We ran PBEsol on NaLaAg2Zn2 (space group Cm) ([010] axis strained uniaxially by -1.6%) and found that its electronic DOS in a window of about ±0.2 eV centered on the Fermi energy is 0.640 states/eV per atom, its strain energy is 1.241 meV per atom and its σ (uniaxial, tension positive) is -0.954 GPa.

We ran r2SCAN on KInHf2Se6 (space group Amm2) and found that its electronic DOS in a window of about ±0.2 eV centered on the Fermi energy is 0.148 states/eV per atom.

We ran LDA on ZrClF (space group P63/mmc) and found that its electronic DOS in a window of about ±0.2 eV centered on the Fermi energy is 0.951 states/eV per atom.

When TiMoAlC (space group P-3m1) is calculated with r2SCAN+rVV10, the electronic DOS in a window of about ±0.2 eV centered on the Fermi energy is 0.292 states/eV per atom.

When PtRh4Al5 (space group P4/m) is calculated with BLYP, the electronic DOS in a window of about ±0.2 eV centered on the Fermi energy is 0.259 states/eV per atom.

When MnRu (space group Pm-3m) is calculated with LDA (remark: doubtful), the electronic DOS in a window of about ±0.2 eV centered on the Fermi energy is 0.685 states/eV per atom and the ⟨v_F⟩ is 4.769 10⁵ m/s.

When TaSnS3Se (space group P3m1) (on the lattice of VSnS3Se) is calculated with PBE, the electronic DOS in a window of about ±0.2 eV centered on the Fermi energy is 0.341 states/eV per atom.

When CuPt-type PtAg is calculated with PBE, the electronic DOS in a window of about ±0.2 eV centered on the Fermi energy is 0.400 states/eV per atom and the ⟨v_F⟩ is 8.459 10⁵ m/s.

When NbTaTe4 (space group R3m) (at 1.5 GPa) is calculated with PBE+D3(BJ), the electronic DOS in a window of about ±0.2 eV centered on the Fermi energy is 0.849 states/eV per atom.

When rock-salt mercury telluride (space group Fm-3m) is calculated with PW91, the electronic DOS in a window of about ±0.2 eV centered on the Fermi energy is 0.622 states/eV per atom and the ⟨v_F⟩ is 7.490 10⁵ m/s.

When Lu6ZnSnC2 (space group P4/mmm) is calculated with PBEsol, the electronic DOS in a window of about ±0.2 eV centered on the Fermi energy is 0.375 states/eV per atom.

We ran PBEsol on In2NAs (space group P3m1) (-0.5% (0001) biaxial strain) and found that its electronic DOS in a window of about ±0.2 eV centered on the Fermi energy is 0.198 states/eV per atom, its strain energy is 0.495 meV per atom and its direction-averaged in-plane stress σ_ip (positive for tension) is -0.667 GPa.

We ran PBE on AuAgSn8 (space group C222) (+1.5% equibiaxial strain in (001), other strain components zero) (remark: doubtful) and found that its electronic DOS in a window of about ±0.2 eV centered on the Fermi energy is 0.475 states/eV per atom.

When Ta2WGe6 (space group C222) ([100] axis strained uniaxially by -3%) is calculated with LDA, the electronic DOS in a window of about ±0.2 eV centered on the Fermi energy is 0.323 states/eV per atom.

When FeNiP2Br2 (space group Pm) (-3.6% biaxial strain in the (001) plane) is calculated with PBEsol, the electronic DOS in a window of about ±0.2 eV centered on the Fermi energy is 0.595 states/eV per atom, the strain energy is 20.80 meV per atom and the direction-averaged in-plane stress σ_ip (positive for tension) is -5.856 GPa.

We ran r2SCAN+SOC on VRuN (space group I-4m2) and found that its electronic DOS in a window of about ±0.2 eV centered on the Fermi energy is 0.789 states/eV per atom.

We ran PBE on tantalum (Ta) (space group Im-3m) and found that its electronic DOS in a window of about ±0.2 eV centered on the Fermi energy is 1.342 states/eV per atom and its ⟨v_F⟩ is 5.908 10⁵ m/s.

We ran PBE on MoNb (space group P4/mmm) (with the lattice vectors of MoNi) (remark: doubtful) and found that its electronic DOS in a window of about ±0.2 eV centered on the Fermi energy is 1.298 states/eV per atom.

When Mg7Li (space group P-6m2) is calculated with vdW-DF-C09, the electronic DOS in a window of about ±0.2 eV centered on the Fermi energy is 0.385 states/eV per atom.

In experiments on Sn (I41/amd), the Young's modulus is 54.3 GPa (polycrystal, 291 K, cast, static or longitudinal vibrations). In experiments on Sn (body-centred tetragonal, I41/amd), the shear modulus is 19 GPa. We ran PBEsol on bct Sn (space group I4/mmm) and found that its electronic DOS in a window of about ±0.2 eV centered on the Fermi energy is 0.546 states/eV per atom, its ⟨v_F⟩ is 15.24 10⁵ m/s, its shear modulus (VRH average) is 13.12 GPa, its Hill Young's modulus E_H is 36.52 GPa, its single-crystal elastic constant C11 is 62.09 GPa and its single-crystal elastic constant C12 is 49.48 GPa.

We ran PW91 on Pd6GeSi2 (space group P-6) (under 3 GPa) and found that its electronic DOS in a window of about ±0.2 eV centered on the Fermi energy is 0.241 states/eV per atom.

We ran PBE on LuTiSi (space group P4/nmm) and found that its electronic DOS in a window of about ±0.2 eV centered on the Fermi energy is 0.892 states/eV per atom.

We ran RPBE on Pt6PbSb (space group P4/mmm) ([110] axis strained uniaxially by -0.75%) (remark: doubtful) and found that its electronic DOS in a window of about ±0.2 eV centered on the Fermi energy is 0.551 states/eV per atom.

When Ni3IrGe2Si2 (space group I4mm) (-2% uniaxial strain along [110]) is calculated with PBE, the electronic DOS in a window of about ±0.2 eV centered on the Fermi energy is 0.226 states/eV per atom, the strain energy is 0.251 meV per atom and the σ (uniaxial, tension positive) is -0.578 GPa.

We ran PW91 on InBNP (space group Cm) and found that its electronic DOS in a window of about ±0.2 eV centered on the Fermi energy is 0.174 states/eV per atom.

We ran r2SCAN on TiTa (space group R-3m) and found that its electronic DOS in a window of about ±0.2 eV centered on the Fermi energy is 1.387 states/eV per atom and its ⟨v_F⟩ is 4.235 10⁵ m/s.

In the lab, unstrained MnAuSb (F-43m) shows an ordered moment of 4.2 μB (for Mn). When half-Heusler MnAuSb (with the lattice vectors of MnPtSb) is calculated with PBE, the electronic DOS in a window of about ±0.2 eV centered on the Fermi energy is 0.474 states/eV per atom, the ⟨v_F⟩ is 4.814 10⁵ m/s, the spin polarization near E_F is -41.08 % and the maximum local spin moment is 3.938 μ_B.

We ran PBEsol on Nb2WMo2 (space group C2/m) and found that its electronic DOS in a window of about ±0.2 eV centered on the Fermi energy is 0.533 states/eV per atom.

We ran PBEsol on KYAg8 (space group C2/m) and found that its electronic DOS in a window of about ±0.2 eV centered on the Fermi energy is 0.336 states/eV per atom.

We ran vdW-DF-cx on titanium disilicide (TiSi2) (space group Fm-3m) and found that its electronic DOS in a window of about ±0.2 eV centered on the Fermi energy is 1.076 states/eV per atom, its ⟨v_F⟩ is 3.587 10⁵ m/s, its spin polarization near E_F is 16.64 % and its maximum local spin moment is 0.268 μ_B.

We ran r2SCAN+rVV10 on WZrS4 (space group P-6m2) (remark: doubtful) and found that its electronic DOS in a window of about ±0.2 eV centered on the Fermi energy is 0.169 states/eV per atom.

When Mn2AlBi3 (space group P-6m2) (under 9 GPa) is calculated with PBEsol, the electronic DOS in a window of about ±0.2 eV centered on the Fermi energy is 0.979 states/eV per atom, the spin polarization near E_F is -58.36 % and the maximum local spin moment is 2.653 μ_B.